r2SCAN+D3(BJ) predicts that black P (Cmce) (ε_[100] = -0.75%, uniaxial) has an atomic volume of 19.4 Å³ per atom. As measured, unstrained P (Cmce) has a volume of 19.03 Å³/atom (293 K, diffraction). r2SCAN meta-GGA gives wurtzite AlN (P63mc) (-2.4% biaxial strain in the (11-20) plane) an E_strained − E_unstrained of 16.29 meV/atom and an avg. in-plane stress (+ = tension) of -10.16 GPa. rMGGAC gives orthorhombic Mg₃Se₂Te (Imm2) (remark: doubtful) an electron effective mass m* of 0.42 m_e. r2SCAN meta-GGA predicts that hexagonal Ni₃CuSi₂ (P6/mmm) has a DOS near EF (about ±0.2 eV) of 0.461 states/eV per atom, a directionally averaged bare plasma frequency of 5.343 eV, an intraband plasma frequency ωp (E ∥ ab) of 3.922 eV, a free-carrier plasma energy in the c direction of 7.408 eV, an orientation-averaged ρλ product of 11.18 10⁻¹⁶ Ω m² and a bulk resistivity × MFP, basal plane of 16.57 10⁻¹⁶ Ω m². r2SCAN meta-GGA predicts that TaNiSi (F-43m) (at 20 GPa) (remark: doubtful: two programs disagree under PBEsol) has an electron-phonon interaction constant lambda of 1.637. DFT (PBEsol) predicts that rocksalt YSb has an atomic volume of 28.6 Å³ per atom. When YSb (Fm-3m) is measured, the volume is 29.28 Å³/atom (diffraction). r2SCAN meta-GGA predicts that monoclinic Mg₂CdHgSe₄ (Pm) ((100) plane strained biaxially by +1.5%) (remark: doubtful) has a ⟨ε∞⟩ of 5.572 and an orientationally averaged refractive index in the long-wavelength limit of 2.361. MS1 predicts that YScCTe (P-6m2) (on the lattice of YScCSe) has a calculated bandgap of 0.00 eV.